Q: What does LDA give for tantalum metal (space group Im-3m) (+2% strain along [001], no Poisson relaxation)?
A: The ω$_p$ ∥ c is 8.645 eV, the bulk resistivity × MFP, directional mean is 4.269 10⁻¹⁶ Ω m², the bulk resistivity × MFP, basal plane is 4.207 10⁻¹⁶ Ω m² and the ρλ figure of merit for c-axis transport is 4.401 10⁻¹⁶ Ω m².
When unstrained Ta (Im-3m) is measured, the plasma energy is 7.2 eV (295 K, Drude fit).

Task: estimate the r²SCAN result for Ta$_4$Nb$_7$Mo intermetallic (space group I4/mmm).
Answer: N(E) within ~0.4 eV of E$_F$ 1.236 states/eV per atom

Q: What does HSE06 give for PdAu$_4$In intermetallic (space group P-1)?
A: The computed bandgap energy is 0.00 eV.

Q: What does MS0 give for ordered BaS$_{0.5}$Te$_{0.5}$ (space group R-3m)?
A: The computed E$_g$ (direct) is 2.428 eV.

Task: estimate the PBEsol result for Ga2SSe2 (space group Cm).
Answer: formation energy per atom -0.59 eV/atom

Task: estimate the LDA result for Ta$_4$AlSi (tantalum aluminum silicide) (space group I422).
Answer: cell volume per atom 15.9 Å3/atom

Task: estimate the rVV10 result for C$_2$FNO (space group P-1).
Answer: lowest optical-branch frequency at the BZ center (negative for an imaginary mode) 47.12 cm-1

Task: estimate the LDA result for magnesite (magnesium carbonate).
Answer: electron effective mass m* 1.18 m_0